Calculated properties

Compound & Symmetry & Case & Theory & Remark & Result & measured \\
\hline
Cs$_3$CuSiTe$_4$ & Cm, No. 8 & - & r²SCAN & - & shear modulus 6 GPa; Young's modulus of elasticity 16 GPa & - \\
Y2Zn17 & R-3m & - & r²SCAN & - & volume per atom 15.4 Å^3/atom & volume = 16.07 Å³/atom (diffraction) \\
gadolinium copper titanium oxide Gd$_2$CuTiO$_6$ & P2$_1$/c, No. 14 & - & r2SCAN+U & - & formation energy -3.09 eV per atom & - \\
Ag$_4$Pd$_4$Au$_2$Po$_4$Te$_7$ & P$\bar{3}$m1, No. 164 & - & r2SCAN+rVV10 & - & volume per atom 24.6 Å^3/atom & - \\
CsLu$_4$Ga$_3$Hf$_2$O$_{15}$ & P3, No. 143 & (0001)-oriented surface & r²SCAN & may be polar & surface energy per unit area 0.50 J/m^2 & - \\
FeCrO3 & R32 & - & r2SCAN+U & - & largest site-resolved magnetic moment 3.92 μ_B; magnetization 0.00 T; lowest energy among non-FM spin configurations, referenced to FM -125 meV per magnetic atom & - \\
lead manganese oxide Pb$_7$Mn$_4$O$_{15}$ & Pc, No. 7 & - & r2SCAN+U & - & volume per atom 14.2 Å^3/atom & - \\
dinickel silicide (Ni$_2$Si) & P$\bar{6}$2m, No. 189 & - & r²SCAN & - & bulk modulus B 216 GPa & Ni2Si (orthorhombic Pbnm, Pnma): bulk modulus = 147 GPa (x-ray diffraction) \\
holmium rhenium oxide Ho$_6$ReO$_{12}$ & R$\bar{3}$, No. 148 & - & HSE & 4f levels left out & calculated band-gap energy 1.64 eV & - \\
AlGe$_8$Sb & Pmn2$_1$, No. 31 & - & r2SCAN+rVV10 & - & net magnetic moment μ 0.00 μB per atom & - \\
Rb2Tl2HgMn5Te8 & P21212 & - & r2SCAN+rVV10 & - & calculated band-gap energy 1.20 eV & - \\
CuAlGeSiN$_4$ & Pc, No. 7 & - & r2SCAN+rVV10 & - & formation energy -0.82 eV per atom & - \\
B$_3$AsSe$_2$ & R3m, No. 160 & - & optB88-vdW & - & net magnetic moment μ 0.00 μB per atom & - \\
Ba-Cu-Zn compound BaCu$_9$Zn$_4$ & I4/mcm, No. 140 & - & r²SCAN & - & net magnetic moment μ 0.00 μB per atom & - \\
YZr3MoTc7 & P3m1 & spin-orbit: if heavy & linear response in r2SCAN & - & electron-phonon coupling strength 1.53 & - \\
lead hafnate (PbHfO$_3$) & R3c, No. 161 & - & r²SCAN & - & formation energy -2.76 eV per atom & - \\
scandium titanium niobium boride ScTiNbB$_6$ & P$\bar{6}$m2, No. 187 & - & r²SCAN & - & r2SCAN resistivity of a square wire of width 8 nm at 300 K 31.2 μΩ-cm & - \\
Sc-Ag compound ScAg$_3$ & I4/mmm, No. 139 & wavelength: 633, thickness: 10 & r2SCAN, for the best-conducting or the mean polarisation & above a zero of ε1 at 2.42 eV that is too damped to count & lowest plasmon energy for the most conductive or the average polarisation 9.56 eV & - \\
copper manganese aluminum telluride Cu$_4$Mn$_{13}$Al$_{11}$Te$_{32}$ & P$\bar{4}$, No. 81 & - & r2SCAN+rVV10, Reuss's bound at 300 K & - & Reuss bulk modulus K$_R$ at 300 K (r2SCAN) 38.6 GPa & - \\
KAsP$_2$O$_7$ & P2$_1$/c, No. 14 & - & HSE & - & calculated minimum vertical gap between the valence and conduction bands 6.21 eV; calculated band gap with SOC 6.20 eV & - \\
manganese aluminum silicide MnAlSi & I4mm, No. 107 & - & HSE & or more & m$_h$* in the heaviest direction (HSE06) 50 m_0 & - \\
Y$_4$N$_3$S & R$\bar{3}$m, No. 166 & (01$\bar{1}$5)-oriented surface & r2SCAN+rVV10 & - & E$_{vac}$ − E$_F$ 2.61 eV & - \\
Cs$_3$SbTe$_4$ & Pnma, No. 62 & (120)-oriented surface & r2SCAN+rVV10 & - & surface energy per unit area 0.27 J/m^2 & - \\
NdTe & Fm-3m & - & r2SCAN+rVV10 & - & bulk modulus B 65 GPa & - \\